- Al₄GaP₂As₃ (space group No. 119), under uniaxial strain of +1.5% in the [110] direction: PBEsol strain energy 1.211 meV per atom, uniaxial stress (+ tensile, − compressive) 1.208 GPa
- GaInV₁₀ (space group No. 12), -1% equibiaxial strain in (100): PBEsol lowest ω_opt(Γ) (< 0 if imaginary) 83.53 cm⁻¹
- In₂CaSb (space group No. 12): PBEsol volume per atom 25.9 A^3/atom
- MnCrCaP₂ (space group No. 119), -3% equibiaxial strain in (100): PBEsol+DMFT calculated band gap E_g 0.00 eV
- ScVO₄ (scandium vanadate) (space group No. 13), uniaxial strain ∥ [010]: -2.4%, transverse dimensions constant: r2SCAN (remark: without LO-TO splitting) ω_max(Γ) 873 cm⁻¹; vs measured: unstrained ScVO4 (I41/a): highest zone-centre phonon = 826.1 cm⁻¹ (powder, Raman)
- PbSn₂Si (space group No. 187), under uniaxial strain of -3% in the [0001] direction: r2SCAN+SOC strain energy 7.512 meV per atom, uniaxial stress (+ tensile, − compressive) -2.639 GPa
- chalcostibite copper antimony disulfide, uniaxial strain ∥ [010]: -2.4%, transverse dimensions constant: MACE-MPA-0 (machine-learned potential) strain energy 3.243 meV per atom, uniaxial stress (+ tensile, − compressive) -2.066 GPa
- CaC₂N₂SeS (space group No. 2): HSE06 volume per atom 19.0 A^3/atom
- CdSc2O4 (space group P-42m): LDA (remark: without LO-TO splitting) ω_max(Γ) 662 cm⁻¹
- Mg2CdZnS4 (space group R3m): r2SCAN lowest ω_opt(Γ) (< 0 if imaginary) 39.19 cm⁻¹
- GaLu₃N (space group No. 221): PBEsol enthalpy of formation -1.06 eV atom⁻¹
- L12 Co₃Ta, +0.8% equibiaxial strain in (111): EAM (force field) volume per atom 12.5 A^3/atom; vs measured: unstrained Co3Ta (Pm-3m): volume = 12.36 Å³/atom (diffraction)
- CdPbSSe (space group No. 12): r2SCAN volume per atom 24.7 A^3/atom
- LiNbO3-type magnesium titanate: DD-r2SCANH calculated band gap E_g 5.58 eV; vs measured: MgTiO3 (geikielite, R-3): band gap = 3.7 eV
- AlCoTi (space group No. 107), uniaxial strain ∥ [001]: -1.5%, transverse dimensions constant: PBEsol (ρλ)_ab 11.92 10⁻¹⁶ Ω m², c-axis resistivity scaling figure of merit (ρ_0λ) 13.02 10⁻¹⁶ Ω m², strain energy 1.970 meV per atom, uniaxial stress (+ tensile, − compressive) -3.058 GPa
- Hf2TiC3 (space group I4/mmm), on the lattice of Hf2ZrC3: r2SCAN c-axis resistivity scaling figure of merit (ρ_0λ) 26.18 10⁻¹⁶ Ω m²